Computed values

SrGeN$_2$ [I-42d, no. 122]
functional: hybrid DFT (HSE06)
calculated least direct gap: 3.91 eV

RuSbS [P21/c], temperature: 300
functional: Boltzmann equation in PET-OMAD, on a structure that the potential relaxed and DFT didn't
mean lattice thermal conductivity at 300 K by the Boltzmann equation in a learned potential: 21.33 W/(m K)
lattice thermal conductivity in its best direction at 300 K by the Boltzmann equation in a learned potential: 22.10 W/(m K)
lattice thermal conductivity in its worst direction at 300 K by the Boltzmann equation in a learned potential: 20.45 W/(m K)
ratio of the best direction's lattice thermal conductivity to the worst's at 300 K by the Boltzmann equation in a learned potential: 1.08
mean lattice thermal conductivity with one isotope of each element at 300 K by the Boltzmann equation in a learned potential: 21.95 W/(m K)
mean width of the phonons, as a share of their frequency, at 300 K by the Boltzmann equation in a learned potential: 0.4 %

InPd$_2$Th$_2$ [P4/mbm, no. 127]
functional: DFT (r2SCAN)
density: 10.94 g/cm³
energy above competing phases: -52 meV/atom
cohesive energy: 5.34 eV/atom
states at Fermi level: 0.70 per eV per atom

NaBiF4 (sodium bismuth tetrafluoride) [#143]
functional: hybrid DFT (HSE06)
calculated least direct gap: 6.68 eV

CaY3Pd4 [Im-3m]
functional: r2SCAN, from the optical spectrum
plasma energy of the free electrons: 5.98 eV

D1a Ni$_4$W
functional: phonons alone in PBEsol, at 300 K
mean free path of electrons at 300 K: 5.1 nm

CuRuLiSi [P4$_2$/mmc, no. 131]
functional: DFT (r2SCAN)
energy of formation: -0.37 eV/atom

HfSiSe [P4/nmm, no. 129]
functional: DFT (r2SCAN)
volume: 19.3 Å³/atom
measured: volume 18.27 Å³/atom (diffraction)